Relaxed structures from a DFT study of Ca on In's site in In2O3 (Ia-3); C2-symmetric In site

They can include metastable forms, forms that only their symmetry keeps from distorting, and reference structures, such as a clean host or a free molecule. Many lattices were held, and may come from another functional.

A supercell with the defect (1 Ca, 31 In and 48 O atoms, charge +1), relaxed in r2SCAN:
80
Lattice="0 0 -10.1756 0 10.1756 0 10.1756 0 0" pbc="T T T"
In 7.624 7.294 -10.168
O 3.731 1.408 -9.306
O 6.501 3.749 -9.201
O 1.389 6.6 -9.151
O 8.77 8.829 -9.195
O 9.11 1.477 -8.881
O 0.961 3.72 -8.854
O 4.082 8.635 -8.931
O 3.723 4.151 -8.761
O 8.819 6.043 -8.75
O 6.063 6.515 -8.825
O 6.394 0.96 -8.739
O 0.97 9.668 -8.192
In 5.062 2.561 -7.977
In 10.076 7.589 -7.888
Ca 3.086 0.001 -7.632
In 7.936 0 -7.632
In 2.193 5.088 -7.632
In 7.266 5.088 -7.631
In 10.076 2.587 -7.375
In 5.062 7.615 -7.286
O 0.969 0.506 -7.073
O 8.819 4.133 -6.513
O 3.723 6.026 -6.502
O 6.394 9.216 -6.523
O 6.063 3.66 -6.438
O 0.962 6.456 -6.41
O 9.109 8.699 -6.383
O 4.083 1.542 -6.332
O 8.771 1.347 -6.069
O 1.389 3.575 -6.113
O 6.502 6.426 -6.061
O 3.73 8.768 -5.958
In 5.08 0.008 -5.063
In 7.624 2.881 -5.096
In 5.105 5.093 -5.088
In 10.173 5.057 -5.074
In 2.562 7.274 -5.059
In 7.584 7.944 -5.055
In 10.1 10.116 -5.074
In 2.618 2.275 -4.999
O 6.523 1.341 -4.121
O 3.686 3.793 -4.089
O 8.752 6.416 -4.102
O 1.403 8.822 -4.077
O 0.987 1.402 -3.877
O 9.216 3.641 -3.758
O 6.45 4.115 -3.667
O 1.347 6.048 -3.657
O 4.138 6.507 -3.736
O 6.073 8.758 -3.733
O 3.756 1 -3.606
O 8.832 9.176 -3.616
In 5.125 2.561 -2.87
In 0.003 7.623 -2.859
In 2.206 0 -2.544
In 7.285 0 -2.544
In 2.903 5.088 -2.544
In 7.981 5.088 -2.544
In 0.003 2.552 -2.229
In 5.125 7.615 -2.218
O 8.832 0.999 -1.471
O 3.756 9.176 -1.482
O 6.074 1.417 -1.354
O 4.137 3.669 -1.352
O 1.347 4.127 -1.431
O 6.451 6.06 -1.421
O 9.216 6.535 -1.33
O 0.987 8.773 -1.211
O 1.403 1.353 -1.01
O 8.752 3.76 -0.986
O 3.687 6.383 -1
O 6.522 8.835 -0.966
In 2.618 7.901 -0.088
In 10.1 0.059 -0.014
In 7.584 2.232 -0.032
In 2.562 2.902 -0.029
In 5.105 5.083 0.001
In 10.173 5.118 -0.014
In 5.081 10.168 -0.024

A supercell with the defect (1 Ca, 63 In and 96 O atoms, charge +1), relaxed in r2SCAN:
160
Lattice="-10.1756 -10.1756 0 -10.1756 0 -10.1756 0 -10.1756 -10.1756" pbc="T T T"
O -11.594 -11.525 -19.372
O -14.3 -13.834 -19.005
O -16.611 -16.222 -18.929
O -9.199 -10.683 -18.366
In -13.075 -15.273 -17.81
In -12.44 -10.176 -17.808
In -15.297 -12.726 -17.469
In -10.282 -7.603 -17.546
O -9.199 -9.668 -17.249
O -16.628 -14.313 -16.682
O -13.974 -11.148 -16.693
O -14.285 -16.688 -16.612
O -11.268 -11.639 -16.575
O -16.249 -18.813 -16.512
O -18.961 -16.781 -16.284
O -13.856 -13.922 -16.246
O -11.595 -8.828 -16.244
In -12.714 -17.466 -15.27
In -15.251 -15.254 -15.268
In -10.175 -15.269 -15.254
In -17.818 -13.073 -15.252
In -10.258 -10.234 -15.266
In -10.181 -5.114 -15.26
In -15.24 -20.346 -15.238
In -12.779 -12.401 -15.236
In -7.55 -7.908 -15.181
O -13.825 -19.004 -14.28
O -16.667 -16.558 -14.26
O -11.612 -13.927 -14.289
O -8.773 -11.514 -14.331
O -13.844 -8.839 -14.311
O -9.193 -8.768 -14.07
O -11.144 -16.694 -13.924
O -16.23 -13.827 -13.928
O -14.306 -11.589 -13.924
O -11.139 -6.533 -13.929
O -13.912 -16.232 -13.841
O -19.011 -14.312 -13.839
O -8.828 -14.286 -13.834
O -11.54 -11.167 -13.815
O -6.416 -9.186 -13.793
In -10.181 -12.732 -13.064
In -15.232 -17.794 -13.043
In -7.973 -10.198 -12.751
In -17.458 -15.264 -12.72
In -12.372 -15.264 -12.72
In -13.066 -10.163 -12.725
In -2.89 -10.189 -12.715
In -12.376 -5.088 -12.72
In -10.181 -17.796 -12.376
In -15.232 -12.735 -12.398
In -5.085 -12.723 -12.374
In -10.17 -7.635 -12.406
O -11.54 -19.361 -11.625
O -8.827 -16.242 -11.606
O -13.913 -14.296 -11.599
O -16.591 -11.167 -11.646
O -6.437 -11.155 -11.613
O -11.502 -9.196 -11.624
O -8.835 -6.041 -11.601
O -11.145 -13.835 -11.516
O -9.201 -11.599 -11.54
O -4.131 -8.763 -11.515
O -14.266 -8.744 -11.536
O -6.054 -6.526 -11.512
O -11.14 -3.644 -11.51
O -19.367 -11.584 -11.369
O -11.612 -16.601 -11.15
O -16.667 -13.97 -11.18
O -13.825 -11.524 -11.16
O -8.749 -8.818 -11.222
O -11.592 -6.423 -11.159
O -6.514 -13.919 -11.142
O -3.668 -11.513 -11.129
In -17.725 -12.444 -10.259
In -7.607 -17.461 -10.192
In -10.175 -15.259 -10.186
In -12.715 -13.062 -10.169
In -7.639 -12.383 -10.181
In -15.241 -10.182 -10.202
In -10.173 -10.176 -10.195
In -5.12 -10.177 -10.174
In -0.082 -10.119 -10.174
In -12.709 -7.969 -10.18
In -2.604 -7.952 -10.204
In -7.642 -7.28 -10.188
In -10.181 -5.063 -10.18
In -5.075 -5.099 -10.172
In -12.736 -2.885 -10.175
O -16.582 -8.775 -9.303
O -8.753 -13.923 -9.199
O -11.595 -11.519 -9.204
O -6.558 -8.826 -9.208
O -13.832 -6.429 -9.214
O -3.68 -6.43 -9.194
O -8.786 -3.572 -9.156
O -9.213 -16.698 -8.851
O -16.248 -11.716 -8.928
O -1.093 -8.714 -8.864
O -14.285 -13.84 -8.828
O -6.083 -11.602 -8.832
O -8.844 -11.147 -8.763
O -11.121 -8.738 -8.847
O -9.208 -6.449 -8.836
O -6.452 -6.04 -8.758
O -11.537 -4.126 -8.754
O -11.518 -14.301 -8.747
O -13.903 -9.215 -8.745
O -3.799 -9.205 -8.747
In -10.174 -12.732 -7.973
In -15.258 -7.62 -7.984
In -5.121 -7.627 -7.97
In -10.282 -2.574 -7.894
In -7.981 -15.29 -7.641
Ca -17.254 -10.177 -7.632
In -12.355 -10.176 -7.632
In -7.312 -10.176 -7.632
In -7.98 -5.062 -7.623
In -2.9 -5.079 -7.63
In -10.174 -7.62 -7.292
In -5.082 -2.557 -7.28
O -13.903 -11.138 -6.52
O -8.845 -9.205 -6.501
O -11.518 -6.052 -6.517
O -1.361 -6.051 -6.511
O -6.436 -4.13 -6.511
O -9.209 -13.903 -6.428
O -11.121 -11.615 -6.417
O -6.083 -8.751 -6.433
O -4.124 -6.518 -6.435
O -9.214 -3.654 -6.413
O -6.558 -11.527 -6.056
O -11.595 -8.834 -6.06
O -8.752 -6.429 -6.065
O -3.657 -3.748 -6.05
O -6.405 -1.403 -5.961
In -12.709 -12.384 -5.084
In -10.173 -10.176 -5.07
In -5.12 -10.175 -5.09
In -7.639 -7.97 -5.084
In -2.56 -7.292 -5.089
In -5.087 -5.092 -5.085
In -7.607 -2.892 -5.072
O -6.514 -6.434 -4.122
O -1.416 -3.754 -4.105
O -8.749 -11.534 -4.042
O -6.437 -9.197 -3.651
O -9.201 -8.753 -3.724
O -3.735 -6.063 -3.663
O -6.047 -3.679 -3.729
O -4.09 -1.432 -3.729
O -11.501 -11.156 -3.64
In -10.17 -12.718 -2.858
In -5.085 -7.63 -2.891
In -7.973 -10.155 -2.513
In -7.282 -5.088 -2.544
O -6.047 -6.498 -1.359
O -3.735 -4.113 -1.425
O -8.774 -8.838 -0.934
In -5.087 -5.084 -0.004

A supercell with the defect (1 Ca, 31 In and 48 O atoms, charge +1), relaxed in HSE06:
80
Lattice="0 0 -10.1514 0 10.1514 0 10.1514 0 0" pbc="T T T"
In 7.603 7.275 -10.144
O 3.722 1.406 -9.285
O 6.481 3.738 -9.179
O 8.747 8.807 -9.172
O 1.381 6.587 -9.129
O 9.084 1.473 -8.86
O 4.064 8.615 -8.91
O 0.956 3.712 -8.832
O 6.045 6.498 -8.804
O 6.377 0.957 -8.719
O 3.709 4.139 -8.743
O 8.793 6.029 -8.731
O 0.96 9.656 -8.164
In 5.047 2.553 -7.961
In 10.047 7.569 -7.871
Ca 3.074 -0.001 -7.614
In 2.184 5.075 -7.614
In 7.243 5.075 -7.614
In 7.915 10.15 -7.614
In 10.047 2.58 -7.357
In 5.047 7.596 -7.268
O 0.96 0.491 -7.066
O 8.793 4.12 -6.498
O 3.71 6.011 -6.486
O 6.377 9.191 -6.508
O 6.045 3.651 -6.424
O 0.957 6.437 -6.396
O 9.083 8.676 -6.369
O 4.065 1.535 -6.318
O 8.749 1.343 -6.057
O 1.381 3.562 -6.1
O 6.482 6.41 -6.049
O 3.722 8.743 -5.944
In 5.066 0.006 -5.052
In 7.603 2.874 -5.084
In 10.144 5.045 -5.063
In 5.09 5.08 -5.077
In 10.071 10.089 -5.062
In 2.614 2.273 -4.985
In 2.553 7.254 -5.047
In 7.563 7.924 -5.045
O 6.504 1.336 -4.11
O 3.678 3.783 -4.076
O 8.728 6.4 -4.09
O 1.395 8.799 -4.063
O 0.987 1.396 -3.874
O 9.192 3.632 -3.749
O 6.434 4.102 -3.659
O 1.342 6.034 -3.651
O 4.124 6.49 -3.728
O 6.06 8.736 -3.725
O 3.745 0.999 -3.598
O 8.808 9.152 -3.609
In 5.112 2.553 -2.863
In 0 7.604 -2.853
In 2.199 -0.001 -2.538
In 2.894 5.075 -2.539
In 7.96 5.074 -2.539
In 7.265 10.15 -2.538
In 0 2.545 -2.224
In 5.111 7.596 -2.214
O 8.809 0.997 -1.468
O 3.745 9.15 -1.479
O 6.061 1.412 -1.352
O 1.342 4.114 -1.426
O 6.434 6.047 -1.418
O 4.124 3.66 -1.35
O 9.192 6.518 -1.328
O 0.987 8.753 -1.203
O 1.396 1.349 -1.013
O 8.728 3.749 -0.988
O 3.678 6.366 -1.002
O 6.503 8.812 -0.966
In 2.613 7.876 -0.092
In 10.071 0.059 -0.015
In 7.564 2.225 -0.032
In 2.553 2.895 -0.03
In 5.09 5.069 0
In 10.144 5.104 -0.014
In 5.066 10.143 -0.025

A supercell with the defect (1 Ca, 31 In and 48 O atoms, charge +1), relaxed in PBEsol:
80
Lattice="0 0 -10.1698 0 10.1698 0 10.1698 0 0" pbc="T T T"
In 7.617 7.287 -10.163
O 3.721 1.403 -9.293
O 6.494 3.745 -9.194
O 8.763 8.822 -9.191
O 1.385 6.592 -9.146
O 9.099 1.47 -8.874
O 4.073 8.635 -8.923
O 0.961 3.715 -8.848
O 3.718 4.145 -8.758
O 6.057 6.51 -8.821
O 6.387 0.96 -8.737
O 8.812 6.04 -8.748
O 0.965 9.667 -8.183
In 5.055 2.557 -7.974
In 10.068 7.586 -7.888
Ca 3.075 0 -7.628
In 2.188 5.084 -7.628
In 7.258 5.084 -7.628
In 7.93 10.168 -7.628
In 10.069 2.581 -7.369
In 5.055 7.61 -7.282
O 0.965 0.5 -7.074
O 8.812 4.127 -6.509
O 3.719 6.023 -6.498
O 6.387 9.208 -6.518
O 6.057 3.658 -6.435
O 0.961 6.451 -6.408
O 9.098 8.697 -6.383
O 4.074 1.534 -6.333
O 8.765 1.346 -6.065
O 1.386 3.575 -6.11
O 6.494 6.422 -6.061
O 3.721 8.765 -5.964
In 5.072 0.007 -5.064
In 7.617 2.88 -5.093
In 5.1 5.09 -5.086
In 10.166 5.054 -5.073
In 2.559 7.268 -5.058
In 7.576 7.941 -5.054
In 10.094 10.11 -5.074
In 2.616 2.272 -4.997
O 6.514 1.339 -4.118
O 3.687 3.789 -4.084
O 8.747 6.412 -4.101
O 1.398 8.817 -4.076
O 0.986 1.4 -3.872
O 9.207 3.64 -3.755
O 6.445 4.111 -3.667
O 1.344 6.045 -3.658
O 4.131 6.501 -3.735
O 6.065 8.755 -3.733
O 3.751 0.997 -3.608
O 8.823 9.169 -3.618
In 5.12 2.558 -2.87
In 0 7.618 -2.861
In 2.9 5.084 -2.543
In 7.978 5.084 -2.544
In 2.199 10.169 -2.543
In 7.276 10.168 -2.543
In 0 2.549 -2.226
In 5.12 7.61 -2.215
O 8.823 0.998 -1.468
O 3.751 9.17 -1.479
O 6.066 1.412 -1.354
O 4.131 3.667 -1.351
O 1.344 4.122 -1.428
O 6.446 6.056 -1.42
O 9.207 6.529 -1.331
O 0.985 8.767 -1.214
O 1.399 1.35 -1.01
O 8.748 3.755 -0.987
O 3.687 6.379 -1.002
O 6.513 8.828 -0.968
In 2.616 7.895 -0.089
In 10.094 0.057 -0.013
In 7.577 2.227 -0.033
In 2.559 2.9 -0.029
In 5.101 5.078 0
In 10.166 5.114 -0.014
In 5.072 10.16 -0.022
